Calculated properties

formula	space group	system	functional	result	expt.
Hf3ZrS3Se5	P1	I substituting for Se (site 1 of 5), 1 in 10	rev-vdW-DF2	lattice constant a 3.701 Å; lattice constant b 6.403 Å; lattice constant c 12.84 Å; mean distance from the doped site to its 3 nearest neighbours 2.943 Å; change in volume per atom 1.528 %	-
C15 TaV2	-	Nb_V center, 1-in-16 replacement	r2SCAN	lattice constant a 7.134 Å; mean distance from the doped site to its 6 nearest neighbours 2.575 Å; change in volume per atom 1.370 %	-
RbC2O2	P-1	As_C center, 1-in-12 replacement	r2SCAN	lattice constant a 4.205 Å; mean distance from the doped site to its nearest neighbour 1.716 Å	-
Zr2In9	P-3	-	r2SCAN	lattice constant a 6.221 Å; lattice constant c 7.933 Å	-
Ta3Nb5C4	P3m1	W_Ta center (site 1 of 3), 1-in-12 replacement	r2SCAN	lattice constant a 3.123 Å; lattice constant c 19.83 Å; mean distance from the doped site to its 3 nearest neighbours 2.144 Å; change in volume per atom -0.342 %	-
wolframite-type zinc tungstate	-	Sc_Zn center, 1-in-4 replacement	HSE06	lattice constant a 4.730 Å; lattice constant b 5.727 Å; lattice constant c 4.952 Å; mean distance from the doped site to its 6 nearest neighbours 2.115 Å; change in volume per atom 1.206 %	-
NaMnBi	P4/nmm	-	PBEsol	lattice constant a 4.405 Å; lattice constant c 7.566 Å	a = 4.527, c = 7.672 Å (powder, 16 K, neutron diffraction)
SrMgTiPt2	I-4m2	Ca_Mg center, 1-in-5 replacement	r2SCAN	lattice constant a 4.334 Å; lattice constant c 11.48 Å; mean distance from the doped site to its 4 nearest neighbours 2.713 Å; change in volume per atom 2.044 %	-
ZrPd9Au2	P4/mmm	-	r2SCAN	lattice constant a 3.973 Å; lattice constant c 11.95 Å	-
Nb3GaC2	P63/mmc	Sc substituting for Nb (3-fold site), 1 in 24	r2SCAN	lattice constant a 3.139 Å; lattice constant c 18.88 Å; mean distance from the doped site to its 3 nearest neighbours 2.232 Å; change in volume per atom 0.625 %	-
SrAgCu2Sb2	P-3m1	La_Sr center, 1-in-4 replacement	r2SCAN	lattice constant a 4.436 Å; lattice constant c 7.694 Å; mean distance from the doped site to its 6 nearest neighbours 3.269 Å; change in volume per atom -1.358 %	-
enargite-type copper selenophosphate	-	Re_Cu center (site 1 of 2), 1-in-12 replacement	r2SCAN	lattice constant a 7.623 Å; lattice constant b 6.832 Å; lattice constant c 6.512 Å; mean distance from the doped site to its 4 nearest neighbours 2.315 Å; change in volume per atom 3.864 %	-